| compound | symmetry | lab value | method | remark | result |
|---|---|---|---|---|---|
| zinc germanate | Pbam, orthorhombic | Zn2GeO4 (R-3): volume 13.41 Å³/atom (diffraction) | rigid-ion Morse (force field) | - | V/N 9.7 Å3/atom |
| ScCu2Si2 | Fmmm | - | DFT (LDA) | - | N(E) within ~0.4 eV of E_F 0.254 states/eV per atom |
| Rb2ZrCl2I4 | C2/m, monoclinic | - | PET-OMAD-S (machine-learned potential) | - | V/N 36.7 Å3/atom |
| MgTiZnGa | Pmmm, orthorhombic | - | HISS | - | N(E) within ~0.2 eV of E_F 0.288 states/eV per atom; ⟨v_F⟩ 6.245 10⁵ m/s |
| LiCdBiF6 | P3, trigonal | - | r2SCAN+D3(BJ)+SOC | - | V/N 11.7 Å3/atom |
| Zr2AuB2 | Cmmm, orthorhombic | - | DFT-HSE06 | - | N(E) within ~0.2 eV of E_F 0.427 states/eV per atom |
| Ga4BP4Sb | R3m, rhombohedral | - | PET-OMAD-S (machine-learned potential) | without LO-TO splitting | highest optical phonon frequency at Γ 575 1/cm |
| Rh3Sn | Pm-3m, cubic | - | rev-vdW-DF2 | - | V/N 15.2 Å3/atom |